DFT results

Task: estimate the r²SCAN result for Sn3W(PO4)6 [R3].
Answer: bulk modulus B_0 58 GPa

Task: estimate the r2SCAN+rVV10 result for BaZnCl4 [Pbcn].
Answer: bulk modulus B_0 29 GPa

Task: estimate the r²SCAN result for scandium(III) sulfide [R-3].
Answer: bulk modulus B_0 67 GPa

Q: What does r2SCAN+U give for Ni2PtF8 [C2/m]?
A: The bulk modulus B_0 is 85 GPa.

Experiment gives ZnFe2O4 (Fd-3m) a bulk modulus of 174 GPa (powder, synchrotron X-ray diffraction in He or Ne).
Task: estimate the r2SCAN+U result for spinel zinc ferrite.
Answer: bulk modulus B_0 184 GPa

Q: What does r²SCAN give for Hf2NbC3 [P-3m1]?
A: The bulk modulus B_0 is 269 GPa.

Task: estimate the r²SCAN result for Cu6SnWS8 [F-43m].
Answer: bulk modulus B_0 64 GPa

As measured, GeTe (R3m) has a bulk modulus of 35 GPa (synchrotron powder XRD in a diamond anvil cell).
Task: estimate the r2SCAN+rVV10 result for GeTe [R-3m].
Answer: bulk modulus B_0 28 GPa

Q: What does r2SCAN+U give for Fe2F5·2H2O [C2/c]?
A: The bulk modulus B_0 is 59 GPa.

Task: estimate the r²SCAN result for Ag5Au5Zn2 [C2/m].
Answer: bulk modulus B_0 121 GPa

Q: What does r2SCAN+rVV10 give for C16H23NO8 [P1]?
A: The bulk modulus B_0 is 12 GPa.

Q: What does r²SCAN give for Pd6BiTe [P4/mmm]?
A: The bulk modulus B_0 is 140 GPa.